First-principles data

Measurements on AuCl3 (P21/c) find a = 6.57, b = 11.04, c = 6.44 Å (X-ray cell quoted from Acta Cryst. 11, on the paper's own axes). We ran SCAN on AuCl3 [P21/c] and found that its unit-cell edge length a is 6.610 Å, its unit cell dimension b is 11.163 Å, its lattice parameter c is 6.458 Å and its ∠(a, c) is 113.55 degrees. In experiments on SrMn2As2 (P-3m1), a = 4.306, c = 7.315 Å (X-ray diffraction). We ran r2SCAN+rVV10 on SrMn2As2 [P-3m1] and found that its unit-cell edge length a is 4.271 Å and its lattice parameter c is 7.240 Å. We ran r2SCANh on Na2ZnGe2S6 [Cc] and found that its unit-cell edge length a is 7.306 Å, its unit cell dimension b is 12.369 Å, its lattice parameter c is 11.526 Å and its ∠(a, c) is 100.66 degrees. When Pr2O3 (P-3m1) is measured, a = 3.85, c = 6 Å (A-type (hexagonal La2O3 type)). When A-type Pr2O3 [P-3m1] is calculated with BEEF-vdW, the unit-cell edge length a is 3.909 Å and the lattice parameter c is 6.181 Å. As measured, MnIrSn (F-43m) has a = 6.182 Å (diffraction). We ran HSEsol on MnIrSn [F-43m] and found that its unit-cell edge length a is 6.115 Å. Experiment gives BaF2 (Fm-3m) a = 6.2 Å (298 K). When cubic BaF2 [Fm-3m] is calculated with optB88-vdW, the unit-cell edge length a is 6.196 Å. Experimentally, AuIn2 (Fm-3m) has a = 6.52 Å (fluorite, 298 K). When blue gold (AuIn2) is calculated with revPBE, the unit-cell edge length a is 6.753 Å. Experiment gives ZnSe (F-43m) a = 5.66 Å (cF8). We ran AM05 on zinc blende ZnSe [F-43m] and found that its unit-cell edge length a is 5.654 Å. Experiment gives KLuW2O8 (C2/c) a = 10.576, b = 10.214, c = 7.487 Å (single crystal, single-crystal X-ray diffraction, on the paper's own axes). We ran r2SCAN+D3 on monoclinic KLuW2O8 and found that its unit-cell edge length a is 10.569 Å, its unit cell dimension b is 10.206 Å, its lattice parameter c is 7.459 Å and its ∠(a, c) is 130.73 degrees. Measurements on NaSc(SeO3)2 (Pnma) find a = 12.807, b = 5.465, c = 8.141 Å (298 K, diffraction, on the paper's own axes). We ran SCAN on NaSc(SeO3)2 [Pnma] and found that its unit-cell edge length a is 12.721 Å, its unit cell dimension b is 5.488 Å and its lattice parameter c is 8.122 Å. In the lab, SiAs2 (Pa-3) shows a = 6.023 Å (diffraction). When pyrite-type SiAs2 [Pa-3] is calculated with rVV10, the unit-cell edge length a is 6.187 Å. As measured, NiCr2O4 (Fd-3m) has a = 8.309 Å (302 K, diffraction). When NiCr2O4 [Fd-3m] is calculated with optB88-vdW, the unit-cell edge length a is 8.311 Å. Experimentally, Ag2WO4 (Fd-3m) has a = 9.35 Å (powder). We ran r2SCAN on γ-Ag2WO4 [Fd-3m] and found that its unit-cell edge length a is 9.345 Å. Experiment gives Yb2Ti2O7 (Fd-3m) a = 10.034 Å (293 K, diffraction). We ran AM05 on Yb2Ti2O7 [Fd-3m] and found that its unit-cell edge length a is 10.011 Å. In the lab, LiIO3 (P63) shows a = 5.48, c = 5.17 Å (E2_3). When LiIO3 [P63] is calculated with r2SCAN, the unit-cell edge length a is 5.476 Å and the lattice parameter c is 5.144 Å. Measurements on YIr2 (Fd-3m) find a = 7.524 Å (C15 Cu2Mg type). When C15 YIr2 [Fd-3m] is calculated with LAK, the unit-cell edge length a is 7.608 Å. In experiments on GaMo4S8 (F-43m), a = 9.74 Å (diffraction). We ran PBE on GaMo4S8 [F-43m] and found that its unit-cell edge length a is 9.818 Å. We ran MS2 on K2Mn(SO4)2·2H2O [P-1] and found that its unit-cell edge length a is 6.565 Å, its unit cell dimension b is 7.364 Å, its lattice parameter c is 10.722 Å, its angle between the b and c axes is 72.60 degrees, its ∠(a, c) is 73.67 degrees and its angle between the a and b axes is 69.56 degrees. Experimentally, LaC2 (I4/mmm) has a = 3.94, c = 6.572 Å (body-centred tetragonal). When tetragonal LaC2 [I4/mmm] is calculated with PBE+D3, the unit-cell edge length a is 3.912 Å and the lattice parameter c is 6.542 Å. Experiment gives Mn2O3 (Pbca) a = 9.412, b = 9.418, c = 9.423 Å (diffraction, on the paper's own axes). We ran BLYP on alpha-Mn2O3 [Pbca] and found that its unit-cell edge length a is 9.596 Å, its unit cell dimension b is 9.616 Å and its lattice parameter c is 9.491 Å. When Ce7Ni3 [P63mc] is calculated with HSE06, the unit-cell edge length a is 9.942 Å and the lattice parameter c is 6.479 Å. When LaInO3 (Pnma) is measured, a = 5.722 Å (orthorhombic perovskite, a, setting, on the paper's own axes). We ran B3LYP on orthorhombic LaInO3 [Pnma] and found that its unit-cell edge length a is 6.001 Å, its unit cell dimension b is 8.340 Å and its lattice parameter c is 5.778 Å. Measurements on MgB2 (P6/mmm) find a = 3.086, c = 3.522 Å (hexagonal). We ran RPBE on AlB2-type MgB2 [P6/mmm] and found that its unit-cell edge length a is 3.096 Å and its lattice parameter c is 3.557 Å. When KB3O5 [P21/c] is calculated with vdW-DF-cx, the unit-cell edge length a is 9.301 Å, the unit cell dimension b is 6.675 Å, the lattice parameter c is 21.118 Å and the ∠(a, c) is 94.48 degrees.